| crystal | symmetry | case | method | remark | result | experiment |
|---|---|---|---|---|---|---|
| MnGaGe | P4/nmm | -3.6% biaxial strain parallel to (100) | r2SCAN | - | magnetic moment 0.9 Bohr magnetons per atom | unstrained MnGaGe (Cu2Sb type, P4/nmm): saturation moment per atom 0.553 μB |
| MgMoN2 | P63/mmc | +1.6% biaxial strain in the (11-20) plane | WC | - | calculated E$_g$^dir 1.540 eV | - |
| Na2RbRhCl6 | R3 | - | r2SCAN | - | minimum optical phonon frequency ω$_{min}$ at the Γ point (imaginary modes negative) 57.24 1/cm | - |
| Ba$_2$N$_2$Te | C2/m | - | HSE06 | - | bulk modulus K 37 GPa | - |
| LiInTe$_2$ | P$\bar{3}$m1 | - | HSE06 | - | calculated E$_g$^dir 1.506 eV; directional harmonic mean hole mass ⟨1/m$_h$*⟩⁻¹ 0.336 m_e; Voigt–Reuss–Hill shear modulus 13.91 GPa; E$_{Hill}$ 36.81 GPa; elastic constant C$_{11}$ 69.86 GPa; elastic constant C$_{12}$ 32.23 GPa | LiInTe2 (chalcopyrite, I-42d): band gap 1.46 eV |
| KNbO$_3$ | Amm2 | -0.8% biaxial strain parallel to (010) | r2SCAN | - | volume 13 Å3/atom | unstrained KNbO3 (Amm2): volume 12.94 Å³/atom (diffraction) |
| HfNb$_3$V$_2$N$_6$ | P3m1 | - | PBEsol | without LO-TO splitting | top zone-centre optical mode 678 1/cm | - |
| Ti3Au | Cmcm | - | r2SCAN | - | mass density 8.396 g/cm³; mean nearest-neighbour distance 2.659 Å; cell parameter a 6.209 Å; b lattice parameter 9.482 Å; c lattice constant 4.577 Å; mean distance d$_{avg}$ of the 8 nearest atoms from the Au site 2.795 Å | - |
| Na$_6$OSe$_2$ | P$\bar{3}$m1 | - | HSE06 | - | calculated E$_g$^dir 2.523 eV; Voigt–Reuss–Hill shear modulus 20.24 GPa; E$_{Hill}$ 49.95 GPa; elastic constant C$_{11}$ 57.03 GPa; elastic constant C$_{12}$ 15.53 GPa; elastic constant C$_{13}$ 20.83 GPa | - |
| ordered Ta$_{0.25}$Nb$_{0.75}$NiGa | P$\bar{4}$3m | - | r2SCAN | - | directional harmonic mean hole mass ⟨1/m$_h$*⟩⁻¹ 0.208 m_e; highest Gamma-point phonon wavenumber of the calculated cell 278.3 1/cm; E$_{mix}$ (ref. TaNiGa and NbNiGa, both F$\bar{4}$3m) -0.174 meV per atom | - |
| MgNi$_2$Ga | P4/mmm | - | SOGGA | - | Θ$_D$ (elastic) 381.9 K | - |
| ordered In$_{0.2}$Ga$_{0.2}$Al$_{0.6}$Sb | R3m | - | PBEsol | - | minimum optical phonon frequency ω$_{min}$ at the Γ point (imaginary modes negative) 29.30 1/cm; directionally averaged lattice thermal conductivity κ$_L$ at 300 K 12.97 W m⁻¹ K⁻¹; lattice thermal conductivity κ$_⊥$ (normal to c) at 300 K 15.18 W m⁻¹ K⁻¹; lattice thermal conductivity (κ$_{xx}$ + κ$_{yy}$ + κ$_{zz}$)/3 at 300 K with one isotope per element 13.12 W m⁻¹ K⁻¹ | - |